formula	symmetry	case	experiment	theory	remark	ΔHf [eV/atom]
PdCuSn2	No. 164	-	-	DFT-LDA	doubtful: it includes the strain energy of another functional's geometry	-0.3
TaNbC2	No. 123	-	-	GGA-PBEsol	-	-0.7
CoAl3	No. 123	-	CoAl3 (phase not stated): formation enthalpy -36.4 kcal/mol (298 K)	GGA-PBEsol	-	-0.3
4H-ZnS	No. 186	input structure in space group P63mc	ZnS (phase not stated): formation enthalpy -202.9 kJ/mol (298 K)	GGA-PBEsol	-	-0.8
ZrIn	No. 129	-	-	GGA-PBEsol	-	-0.1
tetragonal TlInTe2	-	-	-	DFT-LDA	-	-0.3
NbFeSb	F-43m	-	-	WC	-	-0.4
rock-salt MgSe	Fm-3m	-	formation enthalpy -1.411 eV/atom (rocksalt, 298 K)	MACE-MPA-0 (machine-learned potential)	-	-1.2
HfZr3N4	No. 187	-	-	GGA-PBEsol	-	-1.9
TaTiCo6	P-6m2	-	-	GGA-PBE	-	-0.2
Nb3TaN4	P-6m2	-	-	GGA-PBEsol	-	-1.3
ScLiGe	No. 186	-	-	GGA-PBE	doubtful: it includes the strain energy of another functional's geometry	-0.6
Ti2CIn	P63/mmc	-	-	GGA-PBEsol	-	-0.8
Al3Ag	No. 123	-	-	GGA-PBE	-	0.0
Mo2AsB	No. 187	-	-	r2SCAN meta-GGA	-	-0.2
HgZn2SeTe2	No. 119	-	-	GGA-PBE	-	-0.4
VZr2N3	P-3m1	-	-	LDA+SOC	doubtful: it includes the strain energy of another functional's geometry	-1.9
Mg3Sn2S2	R-3m	-	-	GGA-PBE	-	-0.3
ScInN2	No. 160	-	-	PET-OMat-S (machine-learned potential)	-	-0.8
TiNb2CN2	No. 187	-	-	GGA-PBE	-	-0.9
ZnSiN2	No. 156	-	-	PBE+D3(BJ)	-	-0.6
zinc blende BP	-	-	formation enthalpy -115 kJ/mol (give or take 0.024, from β-rhombohedral boron and white phosphorus, at 298 K, by fluorine combustion calorimetry)	PBEsol+D3(BJ)	-	-0.4
Ti2NbTaN4	No. 65	-	-	r²SCAN+D3(BJ)-ATM+SOC	doubtful: it includes the strain energy of another functional's geometry	-1.6
NiAg	No. 141	-	-	GGA-PBEsol	-	0.3